mBEEF run on Ga2Al2N3Sb (Cmm2, orthorhombic) finished: cell volume per atom = 14.5 Å³/atom
PBEsol run on ordered Zr0.5Ti0.5Zn2 (F-43m, cubic), +1.5% (001) biaxial strain finished: cell volume per atom = 15.6 Å³/atom
r2SCAN run on LiAuC2 (P-6m2, hexagonal) finished: cell volume per atom = 16.1 Å³/atom
PBEsol run on Hf2Cr3Mn (R-3m, rhombohedral) finished: cell volume per atom = 14.1 Å³/atom
LDA run on cubic ZrN, -1.5% [111] uniaxial strain finished: cell volume per atom = 11.5 Å³/atom; vs experimental value: unstrained ZrN (Fm-3m): volume 11.99 Å³/atom (diffraction)
r2SCAN run on PbSi5C6 (Pmm2) finished: cell volume per atom = 11.4 Å³/atom
r²SCAN+SOC run on InGaAl3Sb5 (Imm2) finished: cell volume per atom = 30.4 Å³/atom
r2SCAN run on BaNiGa (P63/mmc) finished: cell volume per atom = 25.2 Å³/atom
HSE12s run on SrMg4 (Fmmm, orthorhombic) finished: cell volume per atom = 30.3 Å³/atom; vs experimental value: SrMg4 (P63/mmc): volume 30.15 Å³/atom (diffraction)
PBEsol run on CaAg3Ga2 (Cmmm, orthorhombic) finished: cell volume per atom = 19.0 Å³/atom
optB86b-vdW run on Mg6NiPtPd4 (I4/mmm, tetragonal) finished: cell volume per atom = 15.4 Å³/atom
LDA run on ordered As0.5P1.5Bi (Cm, monoclinic) (remark: doubtful: it relaxed to a cell whose proportions differ from the given one's by over 8%) finished: cell volume per atom = 24.2 Å³/atom
vdW-DF3-opt2 run on TiNbN (P4/nmm, tetragonal) finished: cell volume per atom = 12.7 Å³/atom
rev-vdW-DF2 run on Al2S2IBr (Cm, monoclinic) finished: cell volume per atom = 28.4 Å³/atom
r²SCAN+rVV10 run on cubic inverse perovskite Ca3GeO finished: cell volume per atom = 20.6 Å³/atom; vs experimental value: volume 21.14 Å³/atom (diffraction)
PET-OMat-S+D3(BJ) (machine-learned potential) run on HgBe7S5Se3 (P3m1) finished: cell volume per atom = 16.2 Å³/atom
SevenNet-l3i5 (machine-learned potential) run on LuAgO (P4/nmm, tetragonal) finished: cell volume per atom = 17.9 Å³/atom
SevenNet-l3i5 (machine-learned potential) run on CsSbSTe (R3m, rhombohedral) finished: cell volume per atom = 35.1 Å³/atom
LDA run on ScCo3C (Pm-3m, cubic) finished: cell volume per atom = 10.4 Å³/atom
SCAN run on Mo2WAl9 (Fmmm, orthorhombic) finished: cell volume per atom = 14.8 Å³/atom
PBEsol run on ordered Sn0.5Ge0.5S2 (I-4, tetragonal), +3% (100) biaxial strain finished: cell volume per atom = 26.6 Å³/atom
PBEsol+D3(BJ) run on beta-GaSe finished: cell volume per atom = 23.2 Å³/atom; vs experimental value: volume 24.13 Å³/atom (diffraction)
rMS-RPBEl run on post-perovskite MgGeO3 (Cmcm, orthorhombic) finished: cell volume per atom = 9.4 Å³/atom; vs experimental value: MgGeO3 (C2/c): volume 10.88 Å³/atom (293 K, diffraction)
MS0 run on Ag3Sb (Pmmn, orthorhombic), +2.25% (010) biaxial strain finished: cell volume per atom = 19.3 Å³/atom; vs experimental value: unstrained Ag3Sb (Pmmn): volume 19.03 Å³/atom (diffraction)